DFT results

| crystal | space group | system | functional | remark | result | measured |
|---|---|---|---|---|---|---|
| Co₂CuNi | R3m, rhombohedral | - | DFT (PBEsol) | - | net moment 0.90 μB/atom | - |
| Ga2AlAs3 | Imm2 | +3% biaxial strain in the (001) plane | HSE06@PBE | - | calculated smallest direct gap 1.141 eV | - |
| ordered Mg₀.₇₅Cd₀.₂₅O | P2/m, monoclinic | - | DFT (PBE) | - | volume 10.7 Å³/atom | - |
| SiTeZn₃ | Pmmm, orthorhombic | - | MACE-MPA-0 (machine-learned potential) | doubtful: it relaxed to a cell whose proportions differ from the given one's by over 8% | lowest optical phonon at the zone centre (negative if imaginary) -112.2 cm⁻¹ | - |
| iron palladium | R3̄m, rhombohedral | at 1.5 GPa | DFT (PBEsol) | - | volume 13.2 Å³/atom | - |
| CsF₆TlV | Imma, orthorhombic | - | PBE+U | - | lattice constant a 7.583 Å; lattice constant b 8.576 Å; lattice constant c 11.37 Å | - |
| Ta3Nb2C5 | R-3m | +1% biaxial strain in the (0001) plane, other dimensions held | PET-MAD-S 1.6 (machine-learned potential) | - | energy relative to the unstrained cell 3.671 meV/atom; mean in-plane stress, positive in tension 5.236 GPa | - |
| ordered Al₀.₅Ga₀.₅P | P4̄m2, tetragonal | -3% biaxial strain in the (001) plane | DFT (PBEsol) | - | hole mass (harmonic mean over directions) 0.287 m_e; energy relative to the unstrained cell 16.44 meV/atom; mean in-plane stress, positive in tension -4.412 GPa | - |
| cubic potassium silicofluoride | Fm3̄m, cubic | -0.8% uniaxial strain along [001] | HSE06@PBE | - | calculated band gap 9.46 eV | unstrained K2SiF6 (Fm-3m): optical gap = 9.6 eV (powder, 7.3 K, exciton peak in synchrotron VUV luminescence excitation spectrum) |
| AlCo₄Fe₂In | R3̄m, rhombohedral | +2.4% biaxial strain in the (0001) plane | DFT (PBE) | doubtful | density of states within about 0.2 eV of the Fermi level 0.331 states/eV per atom; spin polarisation near the Fermi level 31.59 % | - |
| monoclinic hafnium dioxide | - | - | r2SCAN meta-GGA | - | energy relative to the Pca21 structure -20.63 meV/atom | - |
| ordered CoGe₀.₁₂₅Si₀.₈₇₅ | Pm, monoclinic | - | PET-OMat-S (machine-learned potential) | - | volume 11.9 Å³/atom | - |
| CoO₂Zn | R3̄m, rhombohedral | started as R-3m | r2SCAN meta-GGA | not the ground state; doubtful: it includes the strain energy of another functional's geometry | energy of formation -1.32 eV/atom | - |
| B2NSb | R3m | - | PW91 | - | density of states within about 0.2 eV of the Fermi level 0.185 states/eV per atom; mean Fermi velocity 4.083 10⁵ m/s | - |
| Al₂Mo | I4/mmm, tetragonal | - | PET-MAD-S 1.6 (machine-learned potential) | - | elastic constant C11 119.1 GPa; elastic constant C12 191.1 GPa; elastic constant C13 115.0 GPa; elastic constant C33 205.3 GPa; elastic constant C44 127.4 GPa | - |
| MoS₃Se₃W₂ | Cm, monoclinic | -1.5% biaxial strain in the (001) plane | PBE+D3(BJ) | - | volume 18.2 Å³/atom | - |